{"compound": "(110) CsCl-type muriate of potash surface", "system": "thickness t = 13.2 Å", "method": "LDA", "VBM depth below vacuum [eV]": 5.8, "expt.": "KCl (Fm-3m): ionisation energy = 8.6 eV (slow-electron absorption)"}
{"compound": "BaSrTi2O6", "space_group": "I4mm", "method": "GGA-PBEsol", "remark": "doubtful: it includes the strain energy of another functional's geometry", "formation energy [eV/atom]": -3.2}
{"compound": "(100) NaLiAl2Se4 surface", "space_group": "#20", "system": "thickness t = 9.1 Å", "method": "PBEsol+D3", "VBM depth below vacuum [eV]": 4.7}
{"compound": "GaAlO3", "space_group": "#8", "system": "N_O (next to 3 Ga), 5.56% N doping", "method": "GGA-PBE", "total spin moment m_s of the cell [Bohr magnetons]": 1, "maximum spin magnetic moment on a single atom [Bohr magnetons]": 0.928}
{"compound": "TiV4Si3", "space_group": "I4/mcm", "system": "(101) surface, 8.5 Å film", "method": "r²SCAN", "density of electronic states g(E) within roughly 0.2 eV on either side of the Fermi level [states/eV per atom]": 0.723}
{"compound": "(001) TaNb2C3 surface", "space_group": "#71", "system": "thickness t = 4.8 Å", "method": "GGA-PBE", "mean nearest-neighbour distance [Å]": 2.179, "separation of the film's two opposite outermost atomic planes [Å]": 3.155, "minimum distance between any two atoms [Å]": 2.123}
{"compound": "TaSn3Se8", "space_group": "#12", "system": "atomically thin sheet, 1 monolayer", "method": "LDA", "electron work function [eV]": 5.7}
{"compound": "zinc blende gallium mononitride", "method": "PET-OMat-S (machine-learned potential)", "V/N [Å^3/atom]": 12, "expt.": "GaN (P63mc): volume = 11.52 Å³/atom (diffraction)"}
{"compound": "(11-20) InGaAl2P4 surface", "space_group": "#160", "system": "thickness t = 3.9 Å", "method": "GGA-PBE", "VBM depth below vacuum [eV]": 6.0}
{"compound": "(110) FeCo2Ni surface", "space_group": "#123", "system": "thickness t = 6.9 Å", "method": "vdW-DF-cx", "calculated band gap [eV]": 0.0}
{"compound": "2H β-gallium monoselenide", "system": "atomically thin sheet, 4 layers thick", "method": "LDA", "calculated band gap [eV]": 0.9, "expt.": "GaSe (P63/mmc): band gap = 3.0 eV (film, doped, 2 layers, 77 K, scanning tunnelling spectroscopy)"}
{"compound": "Ta2NbIr", "space_group": "Fm-3m", "system": "Ti substituting for Nb, 1 in 8", "method": "r²SCAN", "substitution energy E_sub [eV]": 0.3}
{"compound": "gold dioxide", "system": "(001)-oriented film, ≈7-Å-thick layer", "method": "r²SCAN", "density of electronic states g(E) within roughly 0.2 eV on either side of the Fermi level [states/eV per atom]": 0.895}
{"compound": "boron nitride", "system": "atomically thin sheet", "method": "HSE06@PBE", "conduction band minimum below the vacuum level [eV]": 1.0}
{"compound": "(110) Ni2AgSn surface", "space_group": "#225", "system": "thickness t = 4.3 Å", "method": "PET-OMAD-S (machine-learned potential)", "specific surface energy [J/m^2]": 1.2}
{"compound": "Zr8C7N", "space_group": "Fm-3m", "method": "GGA-PBE", "V/N [Å^3/atom]": 13}